| formula | symmetry | system | theory | remark | result | measured |
|---|---|---|---|---|---|---|
| (11-20) hexagonal NbVC2 surface | P-6m2 | 5.9 Å slab | DFT-r2SCAN | doubtful | surface energy 2.4 J/m² | - |
| (110) β-AlLi surface | - | 8.9 Å slab | DFT (LDA) | doubtful: it includes the strain energy of another functional's geometry | surface energy 0.9 J/m² | - |
| (111) Au surface | - | 18.8 Å slab | DFT-PBEsol | - | surface energy 1.0 J/m² | Au (Fm-3m): mean surface energy 1.41 J/m² (near melting point) |
| Ge2SiH | - | free-standing 2D crystal, outermost H replaced by Br | DFT-r2SCAN | - | electron affinity 4.6 eV | - |
| rutile HfO2 | P42/mnm | (001) surface, 8.0 Å film | DFT-PBEsol | - | ionization potential 5.2 eV | - |
| monoclinic Al2InN3 | Cm | neutral V_In (site 1 of 2), 36 atoms/cell | PBEsol+D3 | - | net spin moment of the cell 3 μB; largest spin moment on one atom 0.662 μB | - |
| orthorhombic NiFeB2 | Pmc21 | - | DFT-PBEsol | - | volume 8 Å³ per atom | - |
| (001) orthorhombic SnNi surface | Pnma | 8.7 Å slab | DFT (LDA) | - | density of states within about 0.2 eV of the Fermi level 0.601 states/eV per atom | - |
| (110) zinc-blende AlP surface | F-43m | 9.7 Å slab | RPBE+D3 | - | ionization potential 5.7 eV | - |
| Sn3S2Se4 | - | Ga_Sn (next to 3 S and 3 Se) in a sheet, on 1 of 9 sublattice sites | DFT-PBE | doubtful | net spin moment of the cell 0.500 μB; largest spin moment on one atom 0.056 μB | - |
| Pt3Se4S2 | - | free-standing 2D crystal | DFT-PBE | - | formation energy -0.4 eV per atom | - |
| monoclinic Al2TaTi | C2/m | Zn_Al (next to 4 Al, 5 Ta and 3 Ti), on 1 of 18 sublattice sites | DFT (LDA) | - | density of states within about 0.4 eV of the Fermi level 0.616 states/eV per atom | - |
| (11-20) rhombohedral Ti2N surface | R-3m | 4.5 Å slab | DFT-PBE | - | work function 3.2 eV | - |
| wurtzite AlN | P63mc | neutral H interstitial, 36-atom cell | RPBE | - | net spin moment of the cell 1 μB; largest spin moment on one atom 0.483 μB | - |
| (11-20) trigonal MgGeN2 surface | P3m1 | 6.4 Å slab | DFT-PBEsol | - | surface energy 1.2 J/m² | - |
| monoclinic ordered W0.5Mo0.5S1.5Se0.5 | Cm | free-standing 2D crystal, number of layers: 2 | PBE+rVV10L | doubtful | electron affinity 4.5 eV | - |
| triclinic ordered RbBSe1.25S1.75 | P1 | - | DFT-r2SCAN | - | formation energy -0.8 eV per atom | - |
| hexagonal MoPI | P63mc | free-standing 2D crystal, number of layers: 3 | PBE+D3(BJ) | doubtful | work function 5.2 eV | - |
| rhombohedral Bi2Pd3S2 | R-3m | neutral Bi_S, 28 atoms/cell | DFT-PBEsol | - | density of states within about 0.4 eV of the Fermi level 0.389 states/eV per atom | - |
| TaNbW2S8 | Imm2 | neutral S vacancy (site 2 of 4), 24-atom cell | vdW-DF-C09 | - | density of states within about 0.4 eV of the Fermi level 0.253 states/eV per atom | - |
| 3R-MoSe2 | R3m | sheet, 1 layer | HSE06@PBE | doubtful: the step to a band edge, which was taken from another method's bands, may not hold here | electron affinity 3.3 eV | - |
| CdCl2-type CdBr2 | - | neutral O_i, 36 atoms/cell | DFT-HSE06 | - | calculated widest gap near the Fermi level 3.755 eV; calculated gap between filled and empty levels 3.755 eV | undoped CdBr2 (R-3m): band gap 4.47 eV |
| ZrMoP2 | Imm2 | (010) surface, 5.1 Å film | DFT-PBEsol | - | mean distance to the nearest neighbour 2.435 Å; distance between the film's outermost nuclei 3.495 Å; shortest distance between two atoms 2.371 Å | - |
| In2GaAlAsP3 | Pmm2 | - | DFT-PBE | - | shear modulus (Hill average) 36.90 GPa; Young's modulus (Hill average) 93.15 GPa; energy of mixing from In2GaAlAs4 and In2GaAlP4 in the Pmm2 structure 9.354 meV/atom; Poisson's ratio (Hill average) 0.262; Vickers hardness (empirical estimate) 5.573 GPa; longitudinal speed of sound in a polycrystal 5.195 km/s | - |
| rhombohedral MgS2 | R-3m | - | DFT-PBE | - | formation energy -0.8 eV per atom | - |
| α-quartz SiO2 | P3121 | - | DFT-r2SCAN | doubtful: it includes the strain energy of another functional's geometry | formation energy -3.1 eV per atom | formation enthalpy -910.94 kJ/mol (alpha, 298 K) |
| B2 YZn | Pm-3m | - | optB88-vdW | doubtful | density of states within about 0.4 eV of the Fermi level 0.922 states/eV per atom | - |
| Pd2GeSi | Pmn21 | (100) surface, 3.5 Å film | DFT-PBEsol | - | density of states within about 0.2 eV of the Fermi level 0.439 states/eV per atom | - |
| cubic HgV6Ge | Pm-3 | - | DFT-PBE | - | volume 14 Å³ per atom | - |
| (11-20) rhombohedral Al4Cu2Ni surface | R3m | 5.5 Å slab | MACE-MPA-0 (machine-learned potential) | - | surface energy 1.1 J/m² | - |
| AgCu2Sn | Cmcm | (001) surface, 6.6 Å film | DFT-r2SCAN | - | work function 4.6 eV | - |
| alpha-quartz-type GaAsO4 | - | - | DFT-r2SCAN | - | density 4.199 g/cm³; lattice constant a 4.999 Å; lattice constant c 11.44 Å | density 4.2 g/cm³ (hexagonal, calculated from X-ray cell), a = 4.997, c = 11.386 Å (experimental value quoted from Cambon et al.) |